Computed values

compound	space group	system	observed	method	result
CdYKN2	P-4m2	-	-	DFT-PBEsol	lattice parameter a 4.153 Å; c-axis lattice parameter 6.357 Å; calculated density 4.066 g/cm^3; mean nearest-neighbor separation 2.446 Å; mean interatomic distance between potassium and its 6 nearest neighbouring atoms 3.065 Å
Sn2Cd2Ni3	C2/m	-	-	DFT-PBE	lattice parameter a 12.31 Å; lattice parameter b 4.093 Å; c-axis lattice parameter 5.418 Å; calculated density 8.242 g/cm^3; mean nearest-neighbor separation 2.604 Å; lattice parameter β (conventional cell) 109.5 deg
MoWN2	P-6m2	O-for-N substitution, 12.5% O doping, +1% biaxial strain in the (0001) plane	-	DFT-PBE	lattice parameter a 2.901 Å; c-axis lattice parameter 5.880 Å; ⟨d_NN⟩ (dopant site, 6-fold coordination) 2.350 Å; per-atom volume change ΔV/V_0 2.585 %
CdZn2SSe2	P3m1	-	-	DFT-PBEsol	lattice parameter a 4.025 Å; c-axis lattice parameter 9.882 Å; calculated density 5.189 g/cm^3; mean nearest-neighbor separation 2.408 Å; shortest nearest-neighbor distance 2.311 Å
orthorhombic Ag2Se	-	-	a = 4.336, b = 7.07, c = 7.774 Å (290 K, diffraction, on the paper's own axes)	DFT-PBEsol	lattice parameter a 4.496 Å; lattice parameter b 6.919 Å; c-axis lattice parameter 7.349 Å
Ta2AsP	Imm2	-	-	DFT-PBEsol	lattice parameter a 3.349 Å; lattice parameter b 3.389 Å; c-axis lattice parameter 11.45 Å; calculated density 11.96 g/cm^3; mean nearest-neighbor separation 2.535 Å; shortest nearest-neighbor distance 2.506 Å
pyrargyrite (Ag3SbS3)	R3c	Si-for-Sb substitution, 1 of 4 replaced	-	DFT-PBE	lattice parameter a 10.89 Å; c-axis lattice parameter 9.616 Å; ⟨d_NN⟩ (dopant site, 3-fold coordination) 2.175 Å; per-atom volume change ΔV/V_0 -0.675 %
MgSiN2	R3m	C substituting for N (4-fold site), 12.5% C	-	DFT-PBEsol	lattice parameter a 3.072 Å; c-axis lattice parameter 16.18 Å; average nearest-neighbor distance at the doped site 1.721 Å; per-atom volume change ΔV/V_0 1.530 %
Pd2Si	Fm-3m	-	-	DFT-r2SCAN	lattice parameter a 5.690 Å
In5PAs4	Cm	Ge-for-As substitution (site 1 of 4), 1 of 12 replaced	-	DFT-PBEsol	lattice parameter a 7.419 Å; lattice parameter b 4.286 Å; c-axis lattice parameter 17.62 Å; ⟨d_NN⟩ (dopant site, 4-fold coordination) 2.597 Å; per-atom volume change ΔV/V_0 0.016 %
NaBiSSe	R3m	-	-	DFT-PBE	lattice parameter a 4.147 Å; c-axis lattice parameter 20.93 Å; calculated density 5.481 g/cm^3; mean nearest-neighbor separation 2.912 Å; shortest nearest-neighbor distance 2.877 Å
TlNaO2	R-3m	In-for-Tl substitution, 1 of 7 replaced	-	DFT-PBEsol	lattice parameter a 3.349 Å; c-axis lattice parameter 16.49 Å; ⟨d_NN⟩ (dopant site, 6-fold coordination) 2.216 Å; per-atom volume change ΔV/V_0 -1.169 %
AlGaSrTe4	I222	La-for-Sr substitution, 1 of 4 replaced	-	DFT-PBE	lattice parameter a 6.768 Å; lattice parameter b 8.272 Å; c-axis lattice parameter 8.306 Å; ⟨d_NN⟩ (dopant site, 8-fold coordination) 3.418 Å; per-atom volume change ΔV/V_0 -1.796 %
YZn5	P6/mmm	-	a = 5.185, c = 4.382 Å (diffraction)	DFT-PBE	lattice parameter a 5.318 Å; c-axis lattice parameter 4.203 Å
AlMn	Pm-3m	-	a = 2.98 Å (CsCl type)	DFT-PBEsol	lattice parameter a 2.914 Å
NbAlO4	Cmmm	-	-	DFT-PBE	lattice parameter a 6.434 Å; lattice parameter b 6.592 Å; c-axis lattice parameter 2.994 Å; calculated density 4.809 g/cm^3; mean nearest-neighbor separation 1.962 Å; shortest nearest-neighbor distance 1.943 Å
Al3Ga2P4As	Cm	Pb-for-Al substitution (site 2 of 3), 1 of 9 replaced	-	DFT-PBEsol	lattice parameter a 6.807 Å; lattice parameter b 3.929 Å; c-axis lattice parameter 16.12 Å; ⟨d_NN⟩ (dopant site, 4-fold coordination) 2.672 Å; per-atom volume change ΔV/V_0 2.596 %
Zn3Cd2Se3Te2	Cm	Bi-for-Se substitution (next to 4 Zn), 1 of 9 replaced	-	DFT-PBEsol	lattice parameter a 7.368 Å; lattice parameter b 4.258 Å; c-axis lattice parameter 17.61 Å; ⟨d_NN⟩ (dopant site, 4-fold coordination) 2.665 Å; per-atom volume change ΔV/V_0 1.710 %
BP	Fmm2	-	BP (cubic, F-43m): density 2.97 g/cm³	rev-vdW-DF2	lattice parameter a 3.217 Å; lattice parameter b 7.302 Å; c-axis lattice parameter 5.556 Å; calculated density 2.126 g/cm^3; mean nearest-neighbor separation 1.854 Å; mean interlayer distance 3.651 Å
SnMgSb2	R3m	-	-	DFT-PBEsol	lattice parameter a 4.632 Å; c-axis lattice parameter 22.16 Å; calculated density 4.677 g/cm^3; mean nearest-neighbor separation 2.780 Å; shortest nearest-neighbor distance 2.725 Å
Al2B3P5	Cm	-	-	DFT-PBEsol	lattice parameter a 11.63 Å; lattice parameter b 3.414 Å; c-axis lattice parameter 8.501 Å
BiPbAu4	I-4m2	In-for-Bi substitution, 1-in-4 doping, with -0.8% equibiaxial strain parallel to (001)	-	DFT-PBE	lattice parameter a 5.697 Å; c-axis lattice parameter 8.093 Å; ⟨d_NN⟩ (dopant site, 16-fold coordination) 3.366 Å; per-atom volume change ΔV/V_0 -0.666 %
Co2CaAs2	I4/mmm	Cu-for-Co substitution, dopant: Cu, 25%	-	DFT-PBEsol	lattice parameter a 3.996 Å; c-axis lattice parameter 10.12 Å; ⟨d_NN⟩ (dopant site, 4-fold coordination) 2.379 Å; per-atom volume change ΔV/V_0 1.964 %
Rh2CuN2Cl2	R3m	-	-	DFT-PBEsol	lattice parameter a 6.207 Å; c-axis lattice parameter 17.24 Å